Experiment gives Cd1 K4 P2 (R-3m) a = 5.681 Å (single crystal, single-crystal X-ray diffraction). DFT-PBE predicts that rhombohedral Cd1 K4 P2 in R3̄m has a ρ_calc of 2.127 g/cm^3, an average distance from each atom to its closest neighbor of 2.937 Å, an a of 5.723 Å and a ⟨d⟩ from the Cd site to its 2 NNs of 2.422 Å.
When SiC (F-43m) is measured, the bulk modulus is 210 GPa (cubic, polycrystal, 293 K). DFT (r2SCAN) predicts that 3C-silicon carbide has a bulk modulus of 227 GPa.
PBE0 gives cubic Ba2 O6 Sn1 Ti1 in Fm3̄m (under an applied pressure of 3 GPa) a calculated E_gap of 5.41 eV.
DFT (r2SCAN) gives trigonal C2 Hf1 Si1 in P3m1 an elastic modulus C13 of 103.0 GPa, an elastic modulus C33 of 360.0 GPa, an elastic modulus C44 of 21.38 GPa and a Hill-averaged Poisson ratio of 0.352.
As measured, unstrained MnPS3 (layered MPS3 structure, C2/m) has a band gap of 2.94 eV (5 K, optical). DFT-PBE predicts that MnPS3 in C2/m (+2.4% biaxial strain in the (001) plane) has a calculated lowest direct bandgap of 1.221 eV.
rSCAN gives trigonal Cd1 Co1 F6 Li1 in P3̄1c (magnetic ordering: ferromagnetic) a total magnetic moment per atom of 0.44 Bohr magnetons per atom.
DFT-PBE predicts that rhombohedral magnesium oxide (MgO) in R3̄m (under biaxial strain of +0.5% in the (0001) plane) (remark: doubtful) has a directionally averaged hole effective mass (harmonic mean) of 1.464 m_e.
DFT-PBE gives monoclinic ordered W₀.₇₅Mo₀.₂₅Te₂ in Pm (+2.25% [001] uniaxial strain) a D(E) averaged from about 0.4 eV below to about 0.4 eV above EF of 0.295 states/eV per atom.
Measurements on Te (P3121) find a band gap of 0.34 eV (direct). r2SCAN+D3(BJ) predicts that trigonal Te in P3121 has a calculated lowest direct bandgap of 0.326 eV.
DFT-PBEsol predicts that orthorhombic Fe1 Mn1 Ni1 Pt1 in Pmmm ([100]–[010] shear strain: +2.25%) has a D(E) averaged from about 0.4 eV below to about 0.4 eV above EF of 0.905 states/eV per atom, a largest atomic spin magnetic moment of 3.012 Bohr magnetons, a total energy per atom referenced to zero strain of 3.044 meV/atom and a shearing stress of 3.511 GPa.
DFT-PBEsol predicts that CoAgCu2 in C2/m (+1% biaxial strain in the (001) plane) has a calculated E_gap of 0.00 eV.
DFT (LDA) predicts that GeSSe in P3m1 has an atomic volume of 20.0 Å3/atom.